TaNbC2 (P-6m2, No. 187), ε_[11-20] = +2%, uniaxial | PBEsol | volume per atom 12.9 Å^3/atom
monoclinic Li2ZrO3 (C2/c), -0.5% biaxial strain in the (001) plane | rigid-ion Morse (force field) | volume per atom 10.0 Å^3/atom
wurtzite BeS | PBEsol (remark: without LO-TO splitting) | highest optical phonon frequency at Γ 610 cm^-1
Pb2Sn4Se3Te3 (P2/m, No. 10), biaxially strained by -3.6% in the (001) plane | PBEsol | lattice constant a 7.261 angstrom | b-axis length 4.209 angstrom | unit-cell edge length c 11.15 angstrom | crystallographic density Dx 7.354 g cm⁻³ | mean nearest-neighbour (NN) spacing 3.003 angstrom | minimum first-shell distance around Te 3.052 angstrom
L12 LaSn3 (Pm-3m, No. 221) | r2SCAN | volume per atom 27.5 Å^3/atom [expt.: volume 27.34 Å³/atom (diffraction)]
NiMn2Te4 (Fd-3m, No. 227) | SevenNet-l3i5 (machine-learned potential) | polycrystalline shear modulus in the Voigt-Reuss-Hill approximation 17.96 GPa | Young's modulus E in the Hill approximation 47.38 GPa | C11 67.19 GPa | C12 31.97 GPa | C44 18.19 GPa
In2Ga4Se3S3, sheet, +1.5% uniaxial strain along a shortest lattice vector | HSE06@PBE (remark: doubtful) | ionization potential 6.45 eV
In2YAlN4 (Cm, No. 8) | PBE | average electron effective mass 0.14 m_e
GeSi3C3Sn (Pm, No. 6), biaxially strained by -1.6% in the (010) plane | LDA | density of states N(E) averaged over approximately EF ± 0.2 eV 0.066 states/eV per atom | strain-induced change in total energy 7.209 meV atom⁻¹ | average in-plane stress (tensile positive) -5.380 GPa
BaSrFe4Se6 (Amm2, No. 38), collinear AFM, moments changing sign from one (001) plane to the next | PBE | density of states N(E) averaged over approximately EF ± 0.4 eV 0.581 states/eV per atom | maximum spin magnetic moment on a single atom 2.905 μB | energy difference E − E(FM start) -18.31 meV per Fe atom
EuFe2Ga9 (P6/mmm) | PBE+U | calculated Eg sampled on the k-grid (possibly larger than the full-zone gap, set to 0 when less than 0.1 eV) 0.00 eV
In5AlAs6 (P3m1, No. 156), (0001)-plane biaxial strain: -2.25%, cell clamped out of plane | LDA | average in-plane stress (tensile positive) -3.681 GPa